{"formula": "LiAlTeSe", "sg": "Pna2₁", "xc": "HSE", "theoretical minimum direct band gap [eV]": 3.73}
{"formula": "AcFe₉Si₄", "sg": "I4/mcm", "xc": "r²SCAN", "surface energy of the most stable facet and termination [J/m²]": 0.94, "WF of the most easily formed facet in its most stable termination [eV]": 2.40}
{"formula": "CsTa₁₂Ge₃C₆Cl₆", "sg": "P-62m", "xc": "r²SCAN", "ρ [g/cc]": 9.54, "signed distance to the hull of all other phases (positive above) [meV/atom]": 172, "energy of cohesion [eV per atom]": 6.55, "DOS at EF [per eV per atom]": 0.36}
{"formula": "Th₇UCo₄Si₁₀", "sg": "Amm2", "xc": "r²SCAN", "V/N [Å³ per atom]": 20.9}
{"formula": "Sr₂La₂SiTe₂Se", "sg": "R-3m", "xc": "r²SCAN+rVV10", "magnetization M [Bohr magnetons per atom]": 0.00}
{"formula": "Fe2O(NO3)4", "sg": "C2/c", "case": "(10-1) surface", "xc": "r²SCAN+U+rVV10", "specific surface energy [J/m²]": 0.16}
{"formula": "CoO₂ (110) surface", "sg": "I4₁/amd", "case": "on: cation", "xc": "r²SCAN+U", "remark": "with the H2O and NH3 split", "H₂O adsorption energy minus NH₃ adsorption energy on a metal/metalloid cation [eV]": 0.05}
{"formula": "Li₃In₁₇N₁₈ (100) surface", "sg": "Pm", "xc": "r²SCAN", "remark": "may be polar", "specific surface energy [J/m²]": 1.37}
{"formula": "ErSnTe", "sg": "P4/nmm", "xc": "r²SCAN", "V/N [Å³ per atom]": 27.6}
{"formula": "ThHf₂Se₆", "sg": "P-31m", "xc": "r²SCAN+rVV10", "shear elastic modulus [GPa]": 18, "elastic modulus (E) [GPa]": 46}
{"formula": "RbGaSe2", "sg": "C2/c", "case": "(001) surface", "xc": "r²SCAN+rVV10", "ionization potential [eV]": 4.95}
{"formula": "CeHf₃O₈", "sg": "P1", "case": "neutral v_Ce", "xc": "r²SCAN", "change in total cell magnetization due to one vacancy [μ_B]": 0.00}
{"formula": "CuBe₃ (001) surface", "sg": "P-4m2", "xc": "r²SCAN", "specific surface energy [J/m²]": 2.53}
{"formula": "W₉Al", "sg": "P4/m", "xc": "r²SCAN", "ΔHf [eV per atom]": 0.04}
{"formula": "HfV₂", "sg": "P6₃/mmc", "observed": "HfV2 (Laves C15, Fd-3m): density = 9.3 g/cm³", "xc": "r²SCAN", "ρ [g/cc]": 9.31, "signed distance to the hull of all other phases (positive above) [meV/atom]": 21, "energy of cohesion [eV per atom]": 5.21, "DOS at EF [per eV per atom]": 1.43}
{"formula": "FeNi₈Ga₃", "sg": "P4/mmm", "case": "double counting: fixed, kelvin: 600", "xc": "r²SCAN+DMFT at 600 K with a fixed double counting, paramagnetic", "band gap of the paramagnetic state from DMFT [eV]": 0.0, "largest dynamically screened local magnetic moment along a single axis in the paramagnetic phase (DMFT) [μ_B]": 2.14, "largest instantaneous local magnetic moment along one axis from DMFT [μ_B]": 2.50}
{"formula": "Mg₂AuI₅", "sg": "C2/m", "xc": "r²SCAN", "V/N [Å³ per atom]": 37.5}
{"formula": "Na₂Pt₂B", "sg": "P4/mbm", "xc": "r²SCAN", "V/N [Å³ per atom]": 16.0}
{"formula": "Ga₃Ti₈N₆ (0001) surface", "sg": "P-6m2", "xc": "r²SCAN", "r²SCAN adsorption energy E_ads of molecularly adsorbed H₂O [eV]": -0.43}
{"formula": "dolomite CaMg(CO₃)₂", "observed": "volume = 10.69 Å³/atom (diffraction)", "xc": "r²SCAN+U", "V/N [Å³ per atom]": 10.6}
{"formula": "InPaN₂", "sg": "R-3m", "xc": "HSE", "theoretical energy band gap [eV]": 1.30}
{"formula": "Sc₃In₃Se₄S₂", "sg": "P-3m1", "xc": "r²SCAN+rVV10", "V/N [Å³ per atom]": 24.1}
{"formula": "TiTe₂", "sg": "P6₃mc", "observed": "TiTe2 (P-3m1): formation enthalpy = -50.9 kcal/mol", "xc": "r²SCAN+rVV10", "ΔHf [eV per atom]": -0.82}
{"formula": "Sr₂₃CePoTe₇O₄₈", "sg": "P1", "xc": "r²SCANh", "V/N [Å³ per atom]": 15.0}
{"formula": "CrO₂", "sg": "Pa-3", "observed": "CrO2 (P42/mnm): formation enthalpy = -585 kJ/mol", "xc": "r²SCAN", "ΔHf [eV per atom]": -2.02}
{"formula": "Ti₄Co₇Si₄", "sg": "P-4m2", "xc": "r²SCAN", "remark": "another defect is cheaper", "minimum swap energy ΔE_swap over pairs of unlike atoms [eV]": 2.44}
{"formula": "Mg₂Ni₂Ta₂O₉ (100) surface", "sg": "Pbcn", "xc": "r²SCAN+U", "ionization potential [eV]": 6.15}
{"formula": "La7Cu16InO32", "sg": "P2", "xc": "HSE", "ρ [g/cc]": 6.58, "signed distance to the hull of all other phases (positive above) [meV/atom]": 26}
{"formula": "LiBa₃₂Y₁₆O₄₈F₁₅", "sg": "Cm", "xc": "HSE", "theoretical energy band gap [eV]": 1.21}
{"formula": "LiAl₂SbTe₂ (100) surface", "sg": "I-4m2", "xc": "band alignment in G0W0 (on r²SCAN's bands)", "E_vac − E_VBM at the G0W0 level [eV]": 6.23, "E_vac − E_CBM (G_0W_0) [eV]": 3.75}
{"formula": "CaAl₂O₄", "sg": "R-3m", "observed": "CaAl2O4 (P21/c): volume = 12.73 Å³/atom (diffraction)", "xc": "r²SCAN", "V/N [Å³ per atom]": 11.2}
{"formula": "BaCu₅Si₃", "sg": "Cmcm", "xc": "r²SCAN", "ΔHf [eV per atom]": -0.23}